Calculated properties

## tetragonal Cu2AgCo (space group P4/mmm)
DFT (PBEsol) results
density of states N(E) averaged over approximately EF ± 0.2 eV: 0.820 states/eV per atom
spin polarization P close to the Fermi level: -67.92 %
maximum atom-resolved spin moment: 1.637 μ_B

## wurtzite ZnSe (space group P63mc), -1.2% biaxial strain in the (10-10) plane
DFT (PBE) results
remark: without LO-TO splitting
highest Γ-point phonon frequency: 210 cm⁻¹
observed: unstrained ZnSe (zincblende, F-43m): highest zone-centre phonon = 207 cm⁻¹ (Raman scattering)

## orthorhombic GaTh (space group Pnma), under uniaxial strain of +1.5% in the [001] direction, other dimensions fixed
DFT (PBEsol) results
density of states N(E) averaged over approximately EF ± 0.4 eV: 0.890 states/eV per atom
energy relative to the unstrained structure: 2.700 meV per atom
applied uniaxial stress (σ > 0 for tension): 2.228 GPa

## orthorhombic ordered Ga0.75Al0.25P0.75Sb0.25 (space group Pmm2)
GFN1-xTB (tight binding) results
softest optical mode frequency at q = 0 (negative if unstable): 34.84 cm⁻¹